First-principles data

MnFe3Ge8 (#21), +2% uniaxial strain along [010]
functional: LDA
volume per atom: 14 A^3/atom

Hg2PBr (#160), -1.5% biaxial strain in the (0001) plane
functional: PBE+D3(BJ)
volume per atom: 29 A^3/atom

PtNiSi2 (#31), -1.6% biaxial strain in the (100) plane
functional: SevenNet-l3i5 (machine-learned potential)
volume per atom: 14 A^3/atom

EuAl2S4 (#66)
functional: PBE+U
volume per atom: 24 A^3/atom

InB7P8 (#25), at 6 GPa
functional: GFN1-xTB (tight binding)
remark: doubtful: it relaxed to a cell whose proportions differ from the given one's by over 8%
volume per atom: 15 A^3/atom

α-Ti2O3
functional: LDA
volume per atom: 10 A^3/atom
lab value: volume = 10.53 Å³/atom (diffraction)

Pb5STe4 (I4/mmm)
functional: GGA-PBE
volume per atom: 34 A^3/atom

In4TeSe2S (P3m1)
functional: PET-OMat-S+D3(BJ) (machine-learned potential)
volume per atom: 30 A^3/atom

ordered CuGa0.5Al0.5O2 (#164), +3.6% biaxial strain in the (10-10) plane
functional: GGA-PBEsol
volume per atom: 11 A^3/atom

ordered WSe1.75Te0.25 (#8), +1.2% biaxial strain in the (100) plane
functional: PET-OMat-S+D3(BJ) (machine-learned potential)
volume per atom: 21 A^3/atom

ordered Mg0.125Hg0.375Zn0.5S (#6), +0.75% uniaxial strain along [100]
functional: SevenNet-0 (machine-learned potential)
volume per atom: 23 A^3/atom

Ga2AlP3 (#164)
functional: GFN1-xTB (tight binding)
volume per atom: 18 A^3/atom